First-principles data

rocksalt GaN / SCAN / mean atomic volume 9.4 Å³ per atom; vs experiment: GaN (P63mc): volume 11.52 Å³/atom (diffraction)
CSi7 (space group R3), +0.8% isotropic strain within the (0001) plane / GFN1-xTB (tight binding) / mean atomic volume 17.5 Å³ per atom
ordered GaTe0.25Se0.5S0.25 (space group P3m1), 0% unlike-species pairs, P3m1 ordering / PBEsol+D3(BJ) / mean atomic volume 23.6 Å³ per atom
MoSeTe (space group P6_3mc) / PET-OMat-S+D3(BJ) (machine-learned potential) / mean atomic volume 21.8 Å³ per atom